Computed values

We ran r2SCAN meta-GGA on NaHf2Al7Si (P4/nmm) and found that its heat of formation is -0.4 eV per atom.
When BaRu2As2 (P4/nmm) is calculated with r2SCAN meta-GGA, the heat of formation is -0.5 eV per atom.
When bronze-phase titanium dioxide is calculated with r2SCAN meta-GGA, the heat of formation is -3.3 eV per atom. Measurements on TiO2 (P42/mnm) find a formation enthalpy of -943.9 kJ/mol (298 K, CODATA review of thermochemical data).
We ran r2SCAN meta-GGA on Ru9Pt8Cu6Au4 (Cm) and found that its heat of formation is 0.0 eV per atom.
We ran r2SCAN meta-GGA on AcCuSe2 (P2_1/c) and found that its heat of formation is -1.5 eV per atom.
We ran r2SCANh on TlCaSn2(SO4)6 (R3) and found that its heat of formation is -1.6 eV per atom.
We ran r2SCAN+rVV10 on Sr11Pb4W3N12 (R3) and found that its heat of formation is -0.9 eV per atom.
When Sc6Ti21C26 (Fm-3m) is calculated with r2SCAN meta-GGA, the heat of formation is -0.9 eV per atom.
When Ca4Al6O12(O2) (R3m) is calculated with HSE06 hybrid DFT, the heat of formation is -3.0 eV per atom.
When ilmenite-type zinc metasilicate is calculated with r2SCAN meta-GGA, the heat of formation is -2.4 eV per atom. Experimentally, ZnSiO3 (phase not stated) has a formation enthalpy of -306.95 kcal/mol (298 K).
We ran r2SCAN meta-GGA on Al8NbMo3N16H8 (P63/mmc) and found that its heat of formation is -1.0 eV per atom.
We ran r2SCAN meta-GGA on LuHf2Pt3Sn2Bi (Cmc2_1) and found that its heat of formation is -0.8 eV per atom.
When OsSeS (Pmn2_1) is calculated with r2SCAN meta-GGA, the heat of formation is -0.3 eV per atom.
We ran r2SCAN+U on Y8CdMn7O24 (P-1) and found that its heat of formation is -3.0 eV per atom.
We ran HSE06 hybrid DFT on Mg4NiO6 (C2/m) (NM calculation) and found that its heat of formation is -2.2 eV per atom.
We ran r2SCAN+U on Bi24Cu7FeO48 (C2) and found that its heat of formation is -1.2 eV per atom.
We ran r2SCAN meta-GGA on CaRe2O8 (calcium perrhenate) (I-4) and found that its heat of formation is -2.1 eV per atom.
We ran r2SCAN meta-GGA on LiTi2Ta6Nb10C15S6 (C2/m) and found that its heat of formation is -0.9 eV per atom.
We ran r2SCAN+rVV10 on Ge3TeSe2 (P3m1) and found that its heat of formation is -0.1 eV per atom.
We ran HSE06 hybrid DFT on ZnZrN2 (R-3m) and found that its heat of formation is -0.9 eV per atom.
When MnZrO4 (P2/c) is calculated with r2SCAN meta-GGA, the heat of formation is -2.8 eV per atom.
When RaB6 (Pm-3m) is calculated with r2SCAN+rVV10, the heat of formation is -0.4 eV per atom.
When Rb3YF6 (Ia-3) is calculated with r2SCAN+rVV10, the heat of formation is -3.6 eV per atom.
We ran r2SCAN+rVV10 on ZnVReO7 (P-3) and found that its heat of formation is -2.0 eV per atom.